First-principles data

langasite Ba3Fe3NbSi2O14 by r²SCAN+U (remark: the magnetic order is undecided) => magnetic moment 0.22 μB/atom
BaPb3Dy2Ta2O12 (P21) by DFT (r2SCAN) => compression modulus 118 GPa
Cs3Hf3Ge3TaO16 (R3m) by r²SCANh => calculated minimum direct energy gap 5.39 eV, crystallographic density D_x 4.78 g cm⁻³, energy relative to competing phases 19 meV atom⁻¹
V2Au3N (P-3m1) by DFT (r2SCAN) => compression modulus 174 GPa
NiMnO2 (R-3m) by r²SCAN+U => calculated electronic band gap 2.37 eV
Si by DFT (r2SCAN) => calculated electronic band gap 0.78 eV; vs experiment: band gap 1.12 eV (diamond cubic, 300 K, absorptance spectroscopy with Tauc analysis)
Ca2In4As3P (P3m1) by r²SCAN+rVV10 => compression modulus 57 GPa
LuCuO2 (P63/mmc) by r²SCAN+U => shear modulus 39 GPa, elastic modulus 106 GPa
MoNOF7 (P1) by hybrid DFT (HSE06) => calculated minimum direct energy gap 4.88 eV
ZrIBr (Cm), temperature: 300 by derived from AMSET without the carriers' screening of phonons (r²SCAN's bands fitted to HSE06's, with spin-orbit coupling), and from the phonons' Boltzmann equation (r²SCAN+rVV10) => peak p-type ZT at 900 K with the lattice thermal conductivity scaled from 300 K 1.28
Rb2CuOsO6 (I4/mmm) by r²SCAN+U => magnetic moment 0.00 μB/atom
Ca2YCu3O6 (C2/m) by DFT (r2SCAN) => compression modulus 144 GPa
Na6LaSb3 (Immm) by perturbation theory (r²SCAN) => high-frequency dielectric constant used as input to AMSET 9.8
CoMn3N4 (Pm-3m) by r²SCAN, harmonic => lowest zone-center optical phonon frequency from r2SCAN (imaginary modes shown as negative) 162 1/cm, max. phonon frequency at q = 0 (r2SCAN, without NAC) 537 1/cm, softest cell-doubling zone-boundary phonon in r2SCAN (imaginary frequencies given as negative) 143 1/cm, softest unstable phonon frequency calculated with the r2SCAN functional (negative, or 0 if there is none) 0 1/cm, maximum phonon energy ħω_max (r²SCAN) 537 1/cm, centre of gravity of the r²SCAN vibrational density of states 318 1/cm
Mn5FeAs4 (C2/m) by DFT (r2SCAN) => site magnetic moment (max.) 3.97 Bohr magnetons, magnetisation μ_0M 0.00 T, unsigned degree of spin polarisation at E_F 0.00 %, energy of the lowest non-ferromagnetic order relative to the ferromagnetic state -74 meV per magnetic atom
WB (10-10) surface (P63/mmc) by DFT (r2SCAN) (remark: perhaps lowered by a distortion) => specific surface energy 1.98 J m⁻²
TlSe-type TlInS2 (I4/mcm) by hybrid DFT (HSE06) => calculated minimum direct energy gap 1.49 eV, calculated fundamental gap including spin–orbit effects 1.28 eV; vs experiment: TlInS2 (C2/c): band gap 2.2 eV (indirect); TlInS2 (layered, C2/c): smallest direct gap 2.58 eV (10 K, absorption and reflection spectroscopy)
YB12 (Fm-3m) by DFT (r2SCAN) => ω_log (r2SCAN) 44.5 meV, electron–phonon coupling constant times mean square phonon energy in r2SCAN 1097 meV²
LaTiO2N (Ima2) by DFT (r2SCAN) => crystallographic density D_x 6.21 g cm⁻³, energy relative to competing phases 37 meV atom⁻¹, cohesive energy (E_coh) 6.77 eV/atom
Cs11BaYZr5As12 (P1) by r²SCAN, of the electrons alone, at long wavelengths => refr. index 2.452, linear birefringence 0.765
CsTlBa2V2O8 (P21) by DFT (r2SCAN) => magnetic moment 0.00 μB/atom
Mg2GeO4 (Fd-3m) by G0W0 with spin-orbit coupling => calculated electronic band gap 6.56 eV; vs experiment: Mg2GeO4 (spinel, Fd-3m): optical gap 5.1 eV (film, spectroscopic ellipsometry)
Te2Se (R3m) by HSE06+D3 => calculated minimum direct energy gap 0.93 eV, calculated fundamental gap including spin–orbit effects 0.37 eV, crystallographic density D_x 6.48 g cm⁻³, energy relative to competing phases 93 meV atom⁻¹
YScSnSe4 (R3m) by r²SCAN+rVV10 => magnetic moment 0.00 μB/atom
NaBaAsSe3 (P-3) by r²SCAN+D3 => shear modulus 9 GPa, elastic modulus 25 GPa
CsCu2Br3 (Cmcm) by r²SCAN+rVV10 => crystallographic density D_x 4.95 g cm⁻³, energy relative to competing phases 1 meV atom⁻¹, cohesive energy (E_coh) 3.18 eV/atom
In3S4 (Fd-3m) by PBEsol with the coupling to phonons => linear specific heat coefficient 12.28 mJ/(mol K²)
Cu2CdP8 (P21/c), temperature: 300, bands: hse06, carriers: holes, doping: 19 by AMSET without the carriers' screening of phonons (r²SCAN's bands fitted to HSE06's, with spin-orbit coupling) => AMSET-calculated hole mobility μ_h at 300 K 56 cm²/(V s), μ_h (AMSET, 300 K, second-best axis) 61 cm²/(V s), Fröhlich scattering fraction for holes in the impurity-free crystal at 300 K 96 %, Fröhlich scattering rate for holes in the pristine material at 300 K 52.8 per ps, μ_p from AMSET at 300 K and 10¹⁹ holes/cm³ 44 cm²/(V s), hole conductivity σ_p from AMSET (10¹⁹ holes/cm³, 300 K) 71 S/cm
ordered Ta1.5Nb0.5O3 (P-1) by hybrid DFT (HSE06) => calculated minimum direct energy gap 1.09 eV, calculated fundamental gap including spin–orbit effects 0.94 eV, crystallographic density D_x 8.95 g cm⁻³, energy relative to competing phases -1 meV atom⁻¹
Mg6(NO3)(OH)7F4 (P21) by r²SCAN+rVV10 => crystallographic density D_x 2.52 g cm⁻³, energy relative to competing phases 40 meV atom⁻¹, cohesive energy (E_coh) 4.45 eV/atom
CsKAs (R-3m) by r²SCAN+rVV10 => cell volume per atom 37.2 A^3/atom
LiSr2ScB4O10 (P21/c) by DFT (r2SCAN) => magnetic moment 0.00 μB/atom